Computed values

PBEsol run on Cs2Pt3S2Se2 in No. 42, +1.5% uniaxial strain along [100] (remark: without LO-TO splitting) finished: highest zone-center phonon frequency = 347 cm-1
PBE run on CoFe2Ni in No. 10 finished: mean distance from the Co site to its 12 nearest neighbours = 2.521 Å
r2SCAN run on Al2CoNi in No. 10 finished: net magnetic moment = 0.26 μB/atom
r2SCAN run on LiO3Ta in No. 167 finished: volume = 10.6 Å³/atom; vs observed: LiO3Ta (R3c): volume = 10.56 Å³/atom (diffraction)
vdW-DF-C09 run on AgCo6Ni in No. 187 (remark: doubtful: it includes the strain energy of another functional's geometry) finished: formation energy = 0.20 eV/atom
MACE-MPA-0 (machine-learned potential) run on As2MoV in No. 187 finished: shear modulus (Hill average) = 48.55 GPa, Young's modulus (Hill average) = 130.7 GPa, elastic constant C11 = 204.4 GPa, elastic constant C12 = 77.91 GPa, elastic constant C13 = 123.3 GPa, elastic constant C33 = 231.3 GPa
r2SCAN run on O6Pb2SnZr in No. 87 finished: calculated band gap = 2.75 eV
B3LYP run on CrSBr in Pmmn finished: calculated band gap = 2.10 eV; vs observed: band gap = 1.54 eV (FeOCl-type layered, scanning tunnelling spectroscopy)
LAK run on Ni3Ru3Ta2 in No. 47 finished: density of states within about 0.2 eV of the Fermi level = 0.823 states/eV per atom
optB88-vdW run on Li8O6Zr in No. 148, +1.8% shear strain between [11-20] and [1-100] finished: calculated band gap = 5.05 eV
PBEsol run on brownmillerite In2O5Sr2 in No. 46, +0.8% uniaxial strain along [100] finished: energy relative to the unstrained cell = 0.231 meV/atom, uniaxial stress, positive in tension = 0.821 GPa
PBEsol run on cubic SrTiO3 in Pm-3m finished: bulk modulus = 186 GPa; vs observed: bulk modulus = 176 GPa
LDA run on Al2MgO6Zr in No. 155 finished: formation energy = -3.35 eV/atom
LDA run on wurtzite AlSb, -4.5% biaxial strain in the (0001) plane finished: mean electron effective mass = 0.26 m_e; vs observed: unstrained AlSb (F-43m): electron mass = 0.39 m_e (300 K)
PET-OMat-S (machine-learned potential) run on BiCo4Sb3Zr4 in No. 215 finished: formation energy = -0.67 eV/atom
revPBE run on AlGaIn2O6 in No. 146, -2% biaxial strain in the (0001) plane finished: energy relative to the unstrained cell = 11.33 meV/atom, mean in-plane stress, positive in tension = -8.175 GPa